Simulation summary

Crystal & Space group & System & Theory & Remark & Result & experiment \\
\hline
Cu4ZnCdSn2S8 & C2, #5 & -1% (001) biaxial strain & DFT-PBEsol & - & volume per atom 20 A^3/atom & - \\
ordered AlSb0.5P0.5 & I-42d, #122 & P = 2 GPa & DFT (r2SCAN) & - & E_onset (α = 10 μm⁻¹) 2.688 eV; optical reflectivity at a wavelength of 589 nm 30.31 %; RI at 589 nm 3.439; imaginary part of the refractive index at 589 nm 0.186; RI at 193 nm 1.303; imaginary part of the refractive index at 193 nm 2.551 & - \\
Na2BaMnP2O8 & P-3m1, #164 & - & PBEsol+SOC & - & highest spin magnetic moment among all atomic sites 4.496 μ_B; max. abs. orbital moment on a single atom 0.000 μ_B & - \\
Cs2MnCl4 & I4/mmm & - & DFT-PBEsol & not the ground state & heat of formation -1.7 eV/atom & Cs2MnCl4 (phase not stated): formation enthalpy -333.8 kcal/mol (298 K, solution calorimetry) \\
Sn4Ge4SeSTe6 & P-1, #2 & -1.2% (001) biaxial strain & DFT-PBEsol & - & calculated electronic band gap 0.0 eV & - \\
HfPtNi4 & F-43m & - & PBEsol+DMFT & - & largest lasting magnetic moment of any d shell in the paramagnetic regime 0.142 μ_B; max. d-shell μ_inst 1.024 μ_B; quasiparticle mass enhancement 1.531 & - \\
TaMo6 & Fmmm, #69 & - & PET-MAD-S 1.6 (machine-learned potential) & - & Debye characteristic temperature from elastic data 383.0 K & - \\
C18H10Cl2 & P-1, #2 & P = 4 GPa & DD-PBE0 & - & calculated direct gap Eg,dir 2.012 eV & - \\
C10Br8N2 & P2_1/c, #14 & - & MS-PBEl & doubtful: it includes the strain energy of another functional's geometry & heat of formation 0.5 eV/atom & - \\
corundum-type vanadium trioxide & - & P = 9 GPa & DFT (r2SCAN) & - & a-axis length 4.917 Å; cell length c 13.90 Å; volumetric mass density 5.131 g/cc; average distance from each atom to its closest neighbor 1.948 Å; shortest O–neighbor distance in the first coordination shell 1.948 Å; maximum first-shell bond length around oxygen 2.047 Å & V2O3 (corundum, R-3c) at ambient pressure: a = 4.952, c = 14.005 Å (298 K); V2O3 (karelianite, R-3c) at ambient pressure: density 5.016 g/cm³ (X-ray) \\
SnGeSi2O8 & P3, #143 & - & DFT-PBEsol & - & heat of formation -2.2 eV/atom & - \\
TiSiO4 (titanium orthosilicate) & I4_1/a, #88 & +3% strain applied along the [110] axis & GW (G0W0@r2SCAN) & - & calculated electronic band gap 4.0 eV & - \\
BaZrO3 (BZO) & I4/mcm, #140 & sheared by +4.5% between the [100] and [001] axes & DFT (r2SCAN) & doubtful & mh* (harmonic average over directions) 1.649 m_e & - \\
C8H6Se2 & P2_1/c, #14 & P = 4 GPa & HSE06+D3 & doubtful: two programs disagree under rVV10 & effective mass of electrons 1.48 m_e & - \\
RhNi7 & Fm-3m, #225 & - & MACE-MPA-0 (machine-learned potential) & - & heat of formation 0.0 eV/atom & - \\
TiNiSn (titanium nickel tin) & F-43m, #216 & at the lattice parameters of ZrNiSn & DFT-PBEsol & - & highest spin magnetic moment among all atomic sites 0.000 μ_B; Poisson's ratio (Voigt–Reuss–Hill average) 0.223; longitudinal acoustic velocity (polycrystalline average) 4.909 km/s; speed of sound (shear waves, polycrystal) 2.930 km/s; Debye characteristic temperature from elastic data 364.1 K & unstrained TiNiSn (F-43m): Debye temperature 417 K (calorimetric, low-temperature specific heat); unstrained TiNiSn (half-Heusler, F-43m): Poisson's ratio 0.271 (polycrystal, RUS) \\
AgAlSTe & I2_12_12_1, #24 & - & PET-OMat-S (machine-learned potential) & - & arithmetic mean of the Voigt and Reuss shear moduli 15.44 GPa; E_Hill 41.46 GPa; Poisson's ratio (Voigt–Reuss–Hill average) 0.342; longitudinal acoustic velocity (polycrystalline average) 3.719 km/s; speed of sound (shear waves, polycrystal) 1.821 km/s; Debye characteristic temperature from elastic data 204.9 K & - \\
Ca6Si2NF & Fm-3m, #225 & - & M05 & - & calculated direct gap Eg,dir 1.074 eV & - \\
Sr6AlInO2 & Fm-3m, #225 & -1.5% (001) biaxial strain & DFT (r2SCAN) & - & near-Fermi-level density of states (DOS, window half-width ≈ 0.2 eV) 0.815 states/eV per atom; ΔE vs. the undeformed cell 1.759 meV atom⁻¹; mean biaxial stress (tension positive) -0.739 GPa & - \\
Y4SnWS2 & P2/m, #10 & - & PET-OMAD-S (machine-learned potential) & - & minimum optical phonon frequency ω_min at the Γ point (imaginary modes negative) -90.89 cm^-1 & - \\
Sb2O2Se & Immm, #71 & P = 2 GPa & DFT-PBEsol & - & volume per atom 20 A^3/atom & - \\
FeSnPb2O6 & R-3 & R-3 order with 100% unlike pairs & rVV10 & doubtful & volume per atom 15 A^3/atom & - \\
Pb2HfNbSe6 & P4/mmm, #123 & - & DFT-PBEsol & - & near-Fermi-level density of states (DOS, window half-width ≈ 0.2 eV) 0.488 states/eV per atom & - \\
RuIn3 & P4_2/mnm, #136 & - & r2SCAN+rVV10 & - & heat of formation -0.2 eV/atom & - \\